Formula  Symmetry  Case  experiment  Functional  Result
Cs₂HgS₂O₆  R3̄m  -  -  BLYP  frequency of the lowest Γ-point optical mode (negative values denote imaginary frequencies) 63.83 cm⁻¹
cubic SrTiO3  Pm-3m  +0.75% biaxial strain in the (001) plane  unstrained SrTiO3 (Pm-3m): refractive index = 2.49 (average index, visible); unstrained SrTiO3 (perovskite, Pm-3m): electronic permittivity = 5.2; unstrained SrTiO3 (phase not stated): size of the birefringence = 0.001 (single crystal, 99% 18O-substituted, ferroelectric, approximate low-temperature maximum, zero field, rotating analyzer)  DFT (PBEsol)  frequency of the lowest Γ-point optical mode (negative values denote imaginary frequencies) -122.1 cm⁻¹; relative permittivity εr (electronic contribution, averaged over directions) 6.377; mean long-wavelength refractive index 2.525; ne − no 0.013
AlScFe₂O₆  R3  -  -  PET-OMat-S (machine-learned potential)  frequency of the lowest Γ-point optical mode (negative values denote imaginary frequencies) 185.2 cm⁻¹
Ni₄AuCuSn₂  R3̄m  -  -  PET-OMat-S (machine-learned potential)  frequency of the lowest Γ-point optical mode (negative values denote imaginary frequencies) 67.13 cm⁻¹
In₃P₂Sb  P3m1  -  -  DFT (PBEsol)  frequency of the lowest Γ-point optical mode (negative values denote imaginary frequencies) 32.91 cm⁻¹
ordered AlIn₀.₅Ga₀.₅O₃  P6̄m2  -  -  SevenNet-0 (machine-learned potential)  frequency of the lowest Γ-point optical mode (negative values denote imaginary frequencies) -214.8 cm⁻¹
ordered SnZr₀.₅Ti₀.₅O₃  Fm3̄m  -  -  MACE-MPA-0 (machine-learned potential)  frequency of the lowest Γ-point optical mode (negative values denote imaginary frequencies) -208.0 cm⁻¹
CuAlC₂O₆  R3̄  -  -  DFT (PBEsol)  frequency of the lowest Γ-point optical mode (negative values denote imaginary frequencies) 96.21 cm⁻¹
YCoPb₅  P4/mmm  -  -  PET-OMat-S (machine-learned potential)  frequency of the lowest Γ-point optical mode (negative values denote imaginary frequencies) 16.18 cm⁻¹
InSe  -  2D sheet  -  DFT (PBEsol)  frequency of the lowest Γ-point optical mode (negative values denote imaginary frequencies) 36.54 cm⁻¹
ordered Si₀.₁₂₅Ge₀.₈₇₅  Pmm2  -  -  DFT (PBEsol)  frequency of the lowest Γ-point optical mode (negative values denote imaginary frequencies) 71.27 cm⁻¹
SnGe₂C  P3m1  -  -  vdW-DF  frequency of the lowest Γ-point optical mode (negative values denote imaginary frequencies) 39.41 cm⁻¹
SiGe  Pmma  -0.5% biaxial strain in the (001) plane  -  PET-OMat-S (machine-learned potential)  frequency of the lowest Γ-point optical mode (negative values denote imaginary frequencies) 100.0 cm⁻¹
Sb₃GaSe₄Te₂  -  2D sheet, +3% biaxial strain in its plane  -  DFT (PBE)  frequency of the lowest Γ-point optical mode (negative values denote imaginary frequencies) 25.16 cm⁻¹
MgCuSnGeO6  R3  -  -  SevenNet-l3i5 (machine-learned potential)  frequency of the lowest Γ-point optical mode (negative values denote imaginary frequencies) 126.3 cm⁻¹
carobbiite (KF)  -  +2% uniaxial strain along [001], other dimensions held  unstrained KF (Fm-3m): electronic permittivity = 1.85, refractive index = 1.352 (single crystal, at 589 nm, 298 K)  r²SCAN+D3(BJ)-ATM  frequency of the lowest Γ-point optical mode (negative values denote imaginary frequencies) 169.0 cm⁻¹; relative permittivity εr (electronic contribution, averaged over directions) 1.931; mean long-wavelength refractive index 1.390; ne − no 0.000